crystal  space group  functional  cell volume per atom [A^3/atom]  measured
ReMn2Ga  Fm-3m  DFT-PBEsol  12  -
SrWO4  Cmc2_1  DFT-PBEsol  13  -
HfVF6  Fm-3m  SCAN+rVV10  16  volume 16.25 Å³/atom (diffraction)
CuInSSe  I2_12_12_1  SevenNet-0 (machine-learned potential)  23  -